Computed values

Crystal  Symmetry  System  experiment  Functional  Remark  Result
hexagonal InGaO3  P63/mmc  Re substituting for Ga, 1 in 6  undoped InGaO3 (β-Ga2O3 type, C2/m): band gap 3.3 eV (approximate)  HSE06 hybrid DFT  doubtful: the moment doesn't fit the electron count, so bands are partly filled on this k-mesh  calculated maximum gap around the Fermi energy 1.636 eV; calculated E_gap (HOMO-LUMO) 0.000 eV; total magnetization of the cell 3 μ_B; largest atomic spin magnetic moment 2.614 μ_B
ZnMoO4  P2/c  Re substituting for Zn, 1 in 4  undoped ZnMoO4 (wolframite, P2/c): band gap 3.22 eV  AM05  -  calculated maximum gap around the Fermi energy 1.664 eV; calculated E_gap (HOMO-LUMO) 0.000 eV
BaScAuTe3  Cmcm  S_Te center (3-fold site), 1 in 18  -  r2SCAN meta-GGA  -  calculated maximum gap around the Fermi energy 0.626 eV; calculated E_gap (HOMO-LUMO) 0.626 eV
breyite (CaSiO3)  P-1  Pd_Si center (site 2 of 3), 1 in 6  -  HSE06 hybrid DFT  -  calculated maximum gap around the Fermi energy 2.589 eV; calculated E_gap (HOMO-LUMO) 2.589 eV
cubic BAs  -  Bi_As center, 1 in 27  undoped BAs (cubic (zinc blende), F-43m): band gap 1.82 eV (single crystal, 300 K, UV-visible absorption)  evGW0@PBEsol  -  calculated maximum gap around the Fermi energy 1.581 eV; calculated E_gap (HOMO-LUMO) 1.581 eV
β-KBH4  -  Zn substituting for B, 1 in 8  -  r²SCAN+D3(BJ)  -  calculated maximum gap around the Fermi energy 4.872 eV; calculated E_gap (HOMO-LUMO) 0.000 eV
KNa2Au3As2  R-3m  Sr substituting for Na, 1 in 8  -  HSE06 hybrid DFT  -  calculated maximum gap around the Fermi energy 0.762 eV; calculated E_gap (HOMO-LUMO) 0.000 eV
KNaGdTaO5  P4/nmm  -  -  HSE06 hybrid DFT  -  calculated maximum gap around the Fermi energy 4.847 eV; calculated E_gap (HOMO-LUMO) 4.847 eV; largest atomic spin magnetic moment 6.958 μ_B
GaAs  -  -  band gap 1.43 eV (bulk)  DD-RSH-CAM  -  calculated maximum gap around the Fermi energy 1.253 eV; calculated E_gap (HOMO-LUMO) 1.253 eV
CsCl2  I4/mmm  neutral Ar interstitial, 30-atom cell  -  GW (G0W0 from r²SCAN)  -  calculated maximum gap around the Fermi energy 4.964 eV; calculated E_gap (HOMO-LUMO) 4.964 eV
InAlPAs  Pmn21  Sn substituting for In, 12.5% Sn  -  GGA-PBEsol  -  calculated maximum gap around the Fermi energy 0.997 eV; calculated E_gap (HOMO-LUMO) 0.000 eV
Sn2Ge2S3Se5  -  In_Ge center (next to 2 S and 4 Se) in a sheet, 1 in 4  -  r2SCAN meta-GGA  -  calculated maximum gap around the Fermi energy 0.708 eV; calculated E_gap (HOMO-LUMO) 0.000 eV
Cu2ZnSiSe4  Pmn21  Fe substituting for Cu, 1 in 8  Cu2ZnSiSe4 (Pmn21): band gap 2.35 eV (roughly, a direct gap, at room temperature, by electrolyte electroreflectance, on a single crystal)  N12  -  calculated maximum gap around the Fermi energy 0.204 eV; calculated E_gap (HOMO-LUMO) 0.000 eV
MgCd3Zn2O6  Cm  Ni_Zn center (site 1 of 2), 1 in 4  -  r²SCAN0  doubtful  calculated maximum gap around the Fermi energy 2.248 eV; calculated E_gap (HOMO-LUMO) 2.248 eV
MgZn2SeTe2  P3m1  -  -  M06  -  calculated maximum gap around the Fermi energy 1.962 eV; calculated E_gap (HOMO-LUMO) 1.962 eV
delafossite AgInO2  R-3m  -  optical gap 1.9 eV (optical onset)  mBJ  -  calculated maximum gap around the Fermi energy 1.338 eV; calculated E_gap (HOMO-LUMO) 1.338 eV